DFT results

[vdW-DF-cx] H₄B₂O₄ (P2₁/c, no. 14): average volume per atom = 8.9 A^3/atom [experimental value: volume 8.98 Å³/atom (273 K, diffraction)]
[BEEF-vdW] cubic Laves phase HfV₂: average volume per atom = 16.4 A^3/atom [experimental value: volume 16.97 Å³/atom (diffraction)]
[r²SCAN+rVV10] PbAlO(BO3) (Pnma): average volume per atom = 11.4 A^3/atom [experimental value: volume 11.33 Å³/atom (diffraction)]
[DFT-r2SCAN] full-Heusler Ni₂NbGa: average volume per atom = 13.1 A^3/atom
[rev-vdW-DF2] NiAs-type PtSn (P6₃/mmc, no. 194): average volume per atom = 20.5 A^3/atom [experimental value: volume 19.91 Å³/atom (diffraction)]
[rVV10] Cu2ZnSnSe4 (I-42m): average volume per atom = 24.4 A^3/atom [experimental value: volume 22.93 Å³/atom (diffraction)]
[DFT-HSE06] farringtonite Mg₃(PO₄)₂ (P2₁/c, no. 14): average volume per atom = 12.3 A^3/atom [experimental value: volume 12.24 Å³/atom (296 K, diffraction)]
[r²SCAN+D3] ferroelectric Sn₂P₂S₆: average volume per atom = 23.3 A^3/atom [experimental value: volume 22.86 Å³/atom (diffraction)]
[AM05] pyrite-type RuSe₂: average volume per atom = 17.2 A^3/atom [experimental value: volume 17.41 Å³/atom (diffraction)]
[DFT-r2SCAN] mcconnellite (CuCrO₂): average volume per atom = 10.8 A^3/atom [experimental value: volume 10.91 Å³/atom (diffraction)]
[revPBE] Tl₂Hg₃S₄ (C2/c, no. 15) (remark: it relaxed far from the starting structure): average volume per atom = 38.4 A^3/atom [experimental value: volume 25.07 Å³/atom (293 K, diffraction)]
[RPBE] TiBr₂ (P-3m1, no. 164) (remark: it relaxed far from the starting structure): average volume per atom = 34.0 A^3/atom
[revPBE] spinel CdCr2Se4 (Fd-3m): average volume per atom = 23.5 A^3/atom [experimental value: volume 22.12 Å³/atom (diffraction)]
[r²SCAN, at 300 K with vibrations] cubic Hf₃N₄: average volume per atom = 10.9 A^3/atom [experimental value: volume 10.75 Å³/atom (diffraction)]
[MS2] Bi₂Ge₃O₉ (P6₃/m, no. 176): average volume per atom = 15.0 A^3/atom [experimental value: volume 14.86 Å³/atom (diffraction)]
[r²SCAN+D4] Li3BO3 (P21/c): average volume per atom = 8.5 A^3/atom [experimental value: volume 8.74 Å³/atom (diffraction)]
[HSE06+D3] Na3MoO4Cl (P4/nmm): average volume per atom = 15.8 A^3/atom [experimental value: volume 16.66 Å³/atom (296 K, diffraction)]
[DFT (LDA)] zinc-blende InAs (F-43m, no. 216): average volume per atom = 27.4 A^3/atom [experimental value: volume 27.79 Å³/atom (diffraction)]
[r²SCAN+rVV10] BaAl₄Se₇ (Pc, no. 7): average volume per atom = 26.2 A^3/atom [experimental value: volume 25.32 Å³/atom (93 K, diffraction)]
[AM05] Na₂In₂GeSe₆ (Cc, no. 9): average volume per atom = 29.7 A^3/atom [experimental value: volume 28.33 Å³/atom (293 K, diffraction)]
[revPBE+D3] half-Heusler TiNiSb: average volume per atom = 16.6 A^3/atom [experimental value: volume 16.92 Å³/atom (diffraction)]
[DFT-PBEsol] Heusler Ni₂TiSn: average volume per atom = 13.8 A^3/atom [experimental value: volume 14.11 Å³/atom (diffraction)]
[B3LYP] tetragonal BiOCl (remark: it relaxed far from the starting structure): average volume per atom = 22.6 A^3/atom [experimental value: volume 18.49 Å³/atom (293 K, diffraction)]
[SCAN] α-Bi₂Te₃: average volume per atom = 35.8 A^3/atom [experimental value: volume 33.95 Å³/atom (diffraction)]
[B3LYP] CdCl2-type NiCl2 (R-3m) (remark: it relaxed far from the starting structure): average volume per atom = 31.1 A^3/atom [experimental value: volume 20.31 Å³/atom (diffraction)]
[r²SCAN+D4] Heusler Ni2VSn (Fm-3m): average volume per atom = 13.5 A^3/atom [experimental value: volume 13.74 Å³/atom (diffraction)]
[revTPSS] ICl (P21/c) (remark: it relaxed far from the starting structure): average volume per atom = 58.8 A^3/atom [experimental value: volume 35.72 Å³/atom (diffraction)]
[r²SCAN+D4] rutile FeF₂ (P4₂/mnm, no. 136): average volume per atom = 11.9 A^3/atom [experimental value: volume 12.17 Å³/atom (diffraction)]
[revPBE] Gd(NO₃)(OH)₂ (P2₁, no. 4) (remark: it relaxed far from the starting structure): average volume per atom = 11.6 A^3/atom [experimental value: volume 10.11 Å³/atom (296 K, diffraction)]
[DFT-r2SCAN] alpha-NaVO₃: average volume per atom = 13.8 A^3/atom [experimental value: NaVO3 (Cc): volume 13.74 Å³/atom (diffraction)]
[HSEsol] C15 ZrZn2 (Fd-3m): average volume per atom = 16.4 A^3/atom [experimental value: volume 16.86 Å³/atom (diffraction)]
[rev-vdW-DF2] NdN (Fm-3m, no. 225): average volume per atom = 17.0 A^3/atom [experimental value: volume 17.08 Å³/atom (diffraction)]